Simulation summary

trigonal Sc$_{2}$S$_{2}$Se (P$\bar{3}$m1); PBE+D3(BJ); a: 4.005 Å; lattice parameter c: 9.734 Å; density: 2.861 g/cm3; ⟨d$_{NN}$⟩: 2.451 Å
monoclinic Li$_{4}$RbCsI$_{6}$ (C2/m); PET-OMAD-S (machine-learned potential); cell volume per atom: 34.7 Å³ per atom
trigonal ZrAlN$_{2}$ (P$\bar{3}$m1); PBEsol; cell volume per atom: 10.4 Å³ per atom
Pt5Pd3Si8 (Pm), at 1.5 GPa; PBE; near-Fermi-level density of states (DOS, window half-width ≈ 0.4 eV): 0.252 states/eV per atom
cubic copper (Fm$\bar{3}$m), at 2.5 GPa; PBE; near-Fermi-level density of states (DOS, window half-width ≈ 0.2 eV): 0.295 states/eV per atom; average Fermi velocity: 10.95 10⁵ m/s
HfSnS2Se2 (P3m1); PBE+D3(BJ); ΔE$_{f}$: -0.97 eV per atom
In2AlP3 (P3m1), on the lattice of In2AlAs3; r2SCAN+rVV10; lowest zone-centre optic mode frequency (negative when imaginary): 55.80 1/cm
VFeCoGe (F-43m); PBE; magnetization M: 0.49 Bohr magnetons per atom; vs experimental value: VFeCoGe (alloy, Im-3m): saturation moment per atom 0.4481 μB (100 K, magnetization isotherm to 3 T)
monoclinic lutetium orthotantalate (Pc); PBE (remark: doubtful: it includes the strain energy of another functional's geometry); ΔE$_{f}$: -3.36 eV per atom
cubic AlCuAgNi (F$\bar{4}$3m); r2SCAN+rVV10; near-Fermi-level density of states (DOS, window half-width ≈ 0.2 eV): 0.422 states/eV per atom; average Fermi velocity: 8.185 10⁵ m/s
orthorhombic Al$_{2}$GaAs$_{3}$ (Imm2), +3% biaxial strain in the (001) plane, other dimensions held; PET-MAD-S 1.6 (machine-learned potential); strain energy per atom: 18.51 meV/atom; mean in-plane stress σ$_{∥}$ (positive = tensile): 4.100 GPa
trigonal Zr$_{2}$HfPb$_{3}$S$_{9}$ (P3m1); LDA (remark: doubtful: it includes the strain energy of another functional's geometry); ΔE$_{f}$: -1.24 eV per atom